V4AgTe8 (space group F-43m); DFT-HSE06 (remark: doubtful: it includes the strain energy of another functional's geometry); formation energy from the elements -0.53 eV/atom
Nowotny–Juza LiZnAs, neutral Li-on-Zn antisite defect, 48-atom cell; r²SCAN+D4; calculated widest gap in the density of states around EF 1.378 eV; calculated gap between the highest occupied and lowest unoccupied levels 0.000 eV [expt.: undoped LiZnAs (F-43m): band gap = 1.51 eV (300 K, optical absorption edge)]
SnGeSi7C3 (space group Cm); PET-OMat-S (machine-learned potential); B0 105 GPa
K2ScRuO6 (space group Fm-3m), neutral Sc-on-K antisite defect, 40-atom cell; DFT (LDA); density of electronic states g(E) within roughly 0.4 eV on either side of the Fermi level 0.442 states/eV per atom
RbAlS2 (space group Ama2), (110) facet, 13.1 Å film; DFT-PBEsol; electron affinity 2.66 eV
YAu2In, film with its surfaces parallel to the (110) planes, about 7 Å thick, with Cu for the outermost Au; DFT-HSE06; work function Φ 3.66 eV
layered perovskite Sr2MoO4; DFT-HSE06; calculated E_gap 0.00 eV [expt.: band gap = 0 eV (a metal, no gap)]
ThCuPO (space group P4/nmm), (100) facet, 7.7 Å film; HSEsol; electron affinity 2.99 eV
Pt5PdCu6 (space group P2/m), (001) facet, 19.5 Å film; DFT-HSE06; density of electronic states g(E) within roughly 0.2 eV on either side of the Fermi level 0.384 states/eV per atom
PbFCl-type NdSF, (001) facet, 6.8 Å film; DFT-PBEsol; VBM depth below vacuum 5.87 eV
BiSbSTe2 (space group Cm); DFT (LDA); electron band mass 0.22 mₑ
SrLaNiO4 (space group Cmcm); DFT-PBEsol; formation energy from the elements -2.46 eV/atom
GeS2 (space group P42/nmc), Sc substituting for Ge, 1 in 8; SOGGA11 (remark: doubtful: it includes the strain energy of another functional's geometry); substitutional energy -2.93 eV
CaLaPt4Sn2 (space group P-6m2); DFT-PBEsol; density of electronic states g(E) within roughly 0.4 eV on either side of the Fermi level 0.502 states/eV per atom
Ag4Al2Ga (space group Pm); PET-MAD-S 1.6 (machine-learned potential); polycrystalline shear modulus in the Voigt-Reuss-Hill approximation 25.19 GPa; Hill-averaged Young's modulus 68.87 GPa; highest zone-center phonon frequency of the computed cell 310.0 cm⁻¹; mixing enthalpy with respect to R3m Ag4Al3 and R3m Ag4Ga3 1.586 meV/atom; ν_VRH 0.367; longitudinal acoustic velocity (polycrystalline average) 3.906 km/s
Hf3Ag2 (space group I4/mmm); DFT-HSE06; density of electronic states g(E) within roughly 0.4 eV on either side of the Fermi level 0.712 states/eV per atom
Ta2MoAlN2 (space group P2_1/m), neutral vacancy on the N sublattice (next to 1 Mo and 5 Ta), 24-atom cell; DFT-r2SCAN; density of electronic states g(E) within roughly 0.4 eV on either side of the Fermi level 0.353 states/eV per atom
AgCu2Sn4 (space group R-3m), (10-11) facet, 7.4 Å film; DFT-PBEsol; density of electronic states g(E) within roughly 0.2 eV on either side of the Fermi level 0.405 states/eV per atom
α-cristobalite GeO2 (space group P4_12_12), (001) facet, 7.2 Å film; DFT-r2SCAN; electron affinity 5.58 eV
MgZn3O4 (space group Cc), neutral Zn vacancy (site 2 of 3), 32-atom cell, from the pure elements; MACE-MPA-0 (machine-learned potential); formation energy E_f 4.36 eV
BaAg2BSe4 (space group I-42m), Al on the B site, 1 in 4; rev-vdW-DF2 (remark: doubtful: it includes the strain energy of another functional's geometry); substitutional energy -1.90 eV
Nb4Mo (space group I4/m); MACE-MPA-0 (machine-learned potential) (remark: without LO-TO splitting); highest optical phonon frequency at Γ 214 cm⁻¹
BaLaPd2P2 (space group P-3m1), (11-20) facet, 8.4 Å film; r²SCAN+SOC (remark: doubtful); density of electronic states g(E) within roughly 0.2 eV on either side of the Fermi level 0.610 states/eV per atom
MgVF6 (space group R-3), O on the F site, 1 in 24; DFT-PBEsol (remark: doubtful: the cells may differ in a second way, such as a distortion that only some of them made, so their differences needn't come from the stated change); density of electronic states g(E) within roughly 0.4 eV on either side of the Fermi level 0.446 states/eV per atom